Computed values

At the diffusion Monte Carlo level, gamma-InSe (R3m) (on the r2SCAN+rVV10 structure) shows a cohesive energy of 3.23 eV per atom. When CeS (Fm-3m) is measured, the ordered moment is 0.57 μB (cubic, for Ce, 4.2 K). At the r2SCANh level, rock-salt cerium monosulfide shows a spin moment of Ce of 1.04 μB. According to HSEsol, orthorhombic cesium cerium cadmium selenide CsCeCdSe$_{3}$ (Cmcm) has a spin moment of Ce of 0.99 μB. According to optB88-vdW, α-zirconium tungstate has an energy of formation of -2.68 eV per atom. According to r2SCAN0, SmScO3 (Pnma) has an isotropic shear modulus of 95.2 GPa, an isotropic Young's modulus of 244 GPa, an isotropic Poisson's ratio of 0.282, an elastic constant C11 of 331 GPa, an elastic constant C12 of 127 GPa and an elastic constant C13 of 137 GPa. Measurements on BAs (F-43m) find a refractive index of 3.04 (zincblende, at 908 nm). At the HSE06+D3 level, cubic boron monoarsenide (remark: of the electrons alone, at long wavelengths) shows a refractive index of 2.97 and a birefringence of 0.000. In experiments on CdF2 (Fm-3m), the volume is 13.03 Å³/atom (diffraction). At the r2SCANh level, fluorite cadmium difluoride (Fm$\bar{3}$m) shows a volume of 12.9 Å³ per atom. Experiment gives La2O3 (P-3m1) a bulk modulus of 113 GPa (A-type hexagonal). At the r2SCAN+D4 level, A-type lanthanum sesquioxide shows a bulk modulus of 124 GPa. According to PBE0, MgCu2-type Fe$_{2}$Y has a volume of 17.8 Å³ per atom. According to MS2, hafnium tin carbide MAX phase has an energy of formation of -0.79 eV per atom. At the PBE0 level, tetragonal tellurium(IV) iodide (TeI$_{4}$) (I4$_{1}$/amd) (structure relaxed with r2SCAN+rVV10) shows a theoretical least direct gap of 2.91 eV. Experimentally, SrFe2As2 (I4/mmm) has a volume of 19.04 Å³/atom (diffraction). At the r2SCAN+rVV10 level, tetragonal strontium iron arsenide (SrFe$_{2}$As$_{2}$) (I4/mmm) shows a volume of 19.6 Å³ per atom.